| Compound | Space group | Method | Result | observed |
|---|---|---|---|---|
| InCuGeO₄ | R3m | DFT-r2SCAN | ω_max(Γ) without LO-TO splitting 1010 cm⁻¹ | - |
| AlSI | Pca21 | r²SCAN+rVV10 | ω_max(Γ) without LO-TO splitting 453 cm⁻¹; phonon frequency ω of the strongest Raman-active mode with 120 < ω < 400 cm⁻¹ 146 cm⁻¹; Raman scattering efficiency of the strongest peak in the 120–400 cm⁻¹ range 289.0 10⁻⁹ per cm and steradian; total Raman dS/dΩ (non-LO modes, 120–400 cm⁻¹) 620.3 10⁻⁹ per cm and steradian; area of the most intense Raman band in the 120–400 cm⁻¹ range as a percentage of the full-spectrum area 26 % | - |
| tetragonal MgF₂ | - | r²SCAN+rVV10 | ω_max(Γ) without LO-TO splitting 524 cm⁻¹; phonon frequency ω of the strongest Raman-active mode with 120 < ω < 400 cm⁻¹ 303 cm⁻¹; Raman scattering efficiency of the strongest peak in the 120–400 cm⁻¹ range 0.2 10⁻⁹ per cm and steradian; total Raman dS/dΩ (non-LO modes, 120–400 cm⁻¹) 0.2 10⁻⁹ per cm and steradian; area of the most intense Raman band in the 120–400 cm⁻¹ range as a percentage of the full-spectrum area 27 % | highest zone-centre phonon 511.2 cm⁻¹ (rutile, single crystal, 300 K, Raman spectroscopy) |
| β-SeO₂ | Pmc2₁ | r²SCAN+rVV10 | ω_max(Γ) without LO-TO splitting 927 cm⁻¹; phonon frequency ω of the strongest Raman-active mode with 700 < ω < 1400 cm⁻¹ 885 cm⁻¹; Raman scattering efficiency of the strongest peak in the 700–1400 cm⁻¹ range 529.0 10⁻⁹ per cm and steradian; total Raman dS/dΩ (non-LO modes, 700–1400 cm⁻¹) 701.5 10⁻⁹ per cm and steradian; area of the most intense Raman band in the 700–1400 cm⁻¹ range as a percentage of the full-spectrum area 20 % | - |
| KBaAlF6 | P63mc | DFT-r2SCAN | ω_max(Γ) without LO-TO splitting 651 cm⁻¹; frequency of the most intense IR-active mode 593 cm⁻¹; IR intensity ratio I_max/ΣI 37 %; IIR of the most intense line 809 km/mol per formula unit; total IR intensity per unit volume 17.26 km/mol per Å³ | - |
| Ni₂LaH₄ | Cmmm | DFT-r2SCAN | ω_max(Γ) without LO-TO splitting 1497 cm⁻¹; lowest optical phonon frequency 40 cm⁻¹; ν(H) for oscillation in unison with its own images 1176 cm⁻¹ | - |
| BeNa₂Sb | R3̄m | DFT-r2SCAN | ω_max(Γ) without LO-TO splitting 838 cm⁻¹; wavenumber of the most intense Raman band 838 cm⁻¹; Raman efficiency of the most intense line above 50 cm⁻¹ 2633.8 10⁻⁹ per cm and steradian; total Raman scattering efficiency above 50 cm⁻¹ (excluding LO modes) 7004.3 10⁻⁹ per cm and steradian; area of the strongest Raman peak normalized to the total area above 50 cm⁻¹ (LO phonons omitted) 38 % | - |
| OsScCaH₆ | F4̄3m | DFT-r2SCAN | ω_max(Γ) without LO-TO splitting 1920 cm⁻¹; lowest optical phonon frequency 144 cm⁻¹; ν(H) for oscillation in unison with its own images 1185 cm⁻¹ | - |
| RhNb₃H | P4₂/mmc | r²SCAN+rVV10 | ω_max(Γ) without LO-TO splitting 1741 cm⁻¹; lowest optical phonon frequency 85 cm⁻¹; ν(H) for oscillation in unison with its own images 1411 cm⁻¹ | - |
| ZnMg₂Cl₆ | P3̄1m | r²SCAN+rVV10 | ω_max(Γ) without LO-TO splitting 331 cm⁻¹; phonon frequency ω of the strongest Raman-active mode with 120 < ω < 400 cm⁻¹ 252 cm⁻¹; Raman scattering efficiency of the strongest peak in the 120–400 cm⁻¹ range 141.8 10⁻⁹ per cm and steradian; total Raman dS/dΩ (non-LO modes, 120–400 cm⁻¹) 155.0 10⁻⁹ per cm and steradian; area of the most intense Raman band in the 120–400 cm⁻¹ range as a percentage of the full-spectrum area 92 % | - |
| SrIr2As2 | I4/mmm | DFT-r2SCAN | ω_max(Γ) without LO-TO splitting 267 cm⁻¹; lowest optical phonon frequency 85 cm⁻¹; ν(Sr) for oscillation in unison with its own images 86 cm⁻¹ | - |
| Ni₂LiP₂ | I4/mmm | DFT-r2SCAN | ω_max(Γ) without LO-TO splitting 489 cm⁻¹; lowest optical phonon frequency 167 cm⁻¹; RMS phonon frequency 265 cm⁻¹ | - |
| NbKO₃ | R3 | DFT-r2SCAN | ω_max(Γ) without LO-TO splitting 855 cm⁻¹; Raman scattering efficiency of the strongest peak in the 120–400 cm⁻¹ range 1076.1 10⁻⁹ per cm and steradian; total Raman dS/dΩ (non-LO modes, 120–400 cm⁻¹) 4011.7 10⁻⁹ per cm and steradian; area of the most intense Raman band in the 120–400 cm⁻¹ range as a percentage of the full-spectrum area 12 % | NbKO3 (orthorhombic perovskite, Amm2): highest zone-centre phonon 600 cm⁻¹ (ceramic, 300 K, Raman) |
| OsGdH₆ | R3m | DFT-r2SCAN | ω_max(Γ) without LO-TO splitting 2020 cm⁻¹; lowest optical phonon frequency -482 cm⁻¹ | - |
| PdCaGe₃ | I4mm | DFT-r2SCAN | ω_max(Γ) without LO-TO splitting 230 cm⁻¹; lowest optical phonon frequency 89 cm⁻¹; ν(Ca) for oscillation in unison with its own images 124 cm⁻¹ | - |
| AlSeCl | P2₁/m | r²SCAN+rVV10 | ω_max(Γ) without LO-TO splitting 580 cm⁻¹; phonon frequency ω of the strongest Raman-active mode with 120 < ω < 400 cm⁻¹ 237 cm⁻¹; Raman scattering efficiency of the strongest peak in the 120–400 cm⁻¹ range 653.2 10⁻⁹ per cm and steradian; total Raman dS/dΩ (non-LO modes, 120–400 cm⁻¹) 878.2 10⁻⁹ per cm and steradian; area of the most intense Raman band in the 120–400 cm⁻¹ range as a percentage of the full-spectrum area 60 % | - |
| CaLi₂Si | Pmmn | DFT-r2SCAN | ω_max(Γ) without LO-TO splitting 417 cm⁻¹; lowest optical phonon frequency 115 cm⁻¹; RMS phonon frequency 261 cm⁻¹ | - |
| BeKSb | P6₃/mmc | DFT-r2SCAN | ω_max(Γ) without LO-TO splitting 497 cm⁻¹; frequency of the most intense IR-active mode 497 cm⁻¹; IR intensity ratio I_max/ΣI 84 %; IIR of the most intense line 667 km/mol per formula unit; total IR intensity per unit volume 9.50 km/mol per Å³ | - |
| LiGaSe2 | Pna21 | DFT-r2SCAN | ω_max(Γ) without LO-TO splitting 353 cm⁻¹; phonon frequency ω of the strongest Raman-active mode with 120 < ω < 400 cm⁻¹ 165 cm⁻¹; Raman scattering efficiency of the strongest peak in the 120–400 cm⁻¹ range 734.6 10⁻⁹ per cm and steradian; total Raman dS/dΩ (non-LO modes, 120–400 cm⁻¹) 993.8 10⁻⁹ per cm and steradian; area of the most intense Raman band in the 120–400 cm⁻¹ range as a percentage of the full-spectrum area 46 % | - |
| BiPb₂AuBa | I4mm | DFT-r2SCAN | ω_max(Γ) without LO-TO splitting 113 cm⁻¹; lowest optical phonon frequency 16 cm⁻¹; ν(Ba) for oscillation in unison with its own images 57 cm⁻¹ | - |
| Sn₅Sr | P6/mmm | DFT-r2SCAN | ω_max(Γ) without LO-TO splitting 141 cm⁻¹; lowest optical phonon frequency 40 cm⁻¹; ν(Sr) for oscillation in unison with its own images 89 cm⁻¹ | - |
| KLi2P2 | I4/mmm | DFT-r2SCAN | ω_max(Γ) without LO-TO splitting 484 cm⁻¹; lowest optical phonon frequency 136 cm⁻¹; RMS phonon frequency 261 cm⁻¹ | - |
| (C₃H₉S)₂(B₁₂H₁₂) | R3̄ | r²SCAN+rVV10 | ω_max(Γ) without LO-TO splitting 3154 cm⁻¹; phonon frequency ω of the strongest Raman-active mode with 700 < ω < 1400 cm⁻¹ 761 cm⁻¹; Raman scattering efficiency of the strongest peak in the 700–1400 cm⁻¹ range 71.6 10⁻⁹ per cm and steradian; total Raman dS/dΩ (non-LO modes, 700–1400 cm⁻¹) 118.0 10⁻⁹ per cm and steradian; area of the most intense Raman band in the 700–1400 cm⁻¹ range as a percentage of the full-spectrum area 10 % | - |
| BeCaLi₂N₂ | P4̄2₁m | DFT-r2SCAN | ω_max(Γ) without LO-TO splitting 1247 cm⁻¹; frequency of the most intense IR-active mode 1247 cm⁻¹; IR intensity ratio I_max/ΣI 29 %; IIR of the most intense line 1187 km/mol per formula unit; total IR intensity per unit volume 56.22 km/mol per Å³ | - |
| MgBr₂ | Ibam | r²SCAN+rVV10 | ω_max(Γ) without LO-TO splitting 360 cm⁻¹; phonon frequency ω of the strongest Raman-active mode with 120 < ω < 400 cm⁻¹ 166 cm⁻¹; Raman scattering efficiency of the strongest peak in the 120–400 cm⁻¹ range 163.4 10⁻⁹ per cm and steradian; total Raman dS/dΩ (non-LO modes, 120–400 cm⁻¹) 209.1 10⁻⁹ per cm and steradian; area of the most intense Raman band in the 120–400 cm⁻¹ range as a percentage of the full-spectrum area 63 % | - |
| BaLi₄ | I4/mmm | DFT-r2SCAN | ω_max(Γ) without LO-TO splitting 297 cm⁻¹; lowest optical phonon frequency 67 cm⁻¹; ν(Ba) for oscillation in unison with its own images 59 cm⁻¹ | - |
| CaZnBr4 | I41/a | r²SCAN+rVV10 | ω_max(Γ) without LO-TO splitting 218 cm⁻¹; phonon frequency ω of the strongest Raman-active mode with 120 < ω < 400 cm⁻¹ 183 cm⁻¹; Raman scattering efficiency of the strongest peak in the 120–400 cm⁻¹ range 151.0 10⁻⁹ per cm and steradian; total Raman dS/dΩ (non-LO modes, 120–400 cm⁻¹) 204.3 10⁻⁹ per cm and steradian; integrated intensity of the strongest Raman peak between 120 and 400 cm⁻¹ relative to the total above 50 cm⁻¹ (LO modes excluded) 38 % | - |
| BiOF | Pnma | r²SCAN+rVV10 | ω_max(Γ) without LO-TO splitting 516 cm⁻¹; phonon frequency ω of the strongest Raman-active mode with 120 < ω < 400 cm⁻¹ 220 cm⁻¹; Raman scattering efficiency of the strongest peak in the 120–400 cm⁻¹ range 601.8 10⁻⁹ per cm and steradian; total Raman dS/dΩ (non-LO modes, 120–400 cm⁻¹) 1290.4 10⁻⁹ per cm and steradian; area of the most intense Raman band in the 120–400 cm⁻¹ range as a percentage of the full-spectrum area 42 % | - |
| Hg₂CaCl₆ | C2/m | r²SCAN+rVV10 | ω_max(Γ) without LO-TO splitting 331 cm⁻¹; phonon frequency ω of the strongest Raman-active mode with 120 < ω < 400 cm⁻¹ 273 cm⁻¹; Raman scattering efficiency of the strongest peak in the 120–400 cm⁻¹ range 577.6 10⁻⁹ per cm and steradian; total Raman dS/dΩ (non-LO modes, 120–400 cm⁻¹) 620.9 10⁻⁹ per cm and steradian; integrated intensity of the strongest Raman peak between 120 and 400 cm⁻¹ relative to the total above 50 cm⁻¹ (LO modes excluded) 51 % | - |
| CsInS2 | C2/c | r²SCAN+rVV10 | ω_max(Γ) without LO-TO splitting 346 cm⁻¹; phonon frequency ω of the strongest Raman-active mode with 120 < ω < 400 cm⁻¹ 319 cm⁻¹; Raman scattering efficiency of the strongest peak in the 120–400 cm⁻¹ range 688.2 10⁻⁹ per cm and steradian; total Raman dS/dΩ (non-LO modes, 120–400 cm⁻¹) 1195.2 10⁻⁹ per cm and steradian; area of the most intense Raman band in the 120–400 cm⁻¹ range as a percentage of the full-spectrum area 46 % | - |
| SnF3 | R-3 | DFT-r2SCAN | ω_max(Γ) without LO-TO splitting 558 cm⁻¹; Raman scattering efficiency of the strongest peak in the 120–400 cm⁻¹ range 44.1 10⁻⁹ per cm and steradian; total Raman dS/dΩ (non-LO modes, 120–400 cm⁻¹) 92.4 10⁻⁹ per cm and steradian; area of the most intense Raman band in the 120–400 cm⁻¹ range as a percentage of the full-spectrum area 6 % | - |
| Rh₇Sc₄Ge₆ | Im3̄m | DFT-r2SCAN | ω_max(Γ) without LO-TO splitting 276 cm⁻¹; lowest optical phonon frequency 74 cm⁻¹; ν(Sc) for oscillation in unison with its own images 186 cm⁻¹ | - |